How well do first-principles methods describe C10H6N4O4 (P21/c)?

Volume. Experiment gives 10.96 Å³/atom (295 K, diffraction). Calculations give 10.13 Å³/atom with r2SCAN+rVV10.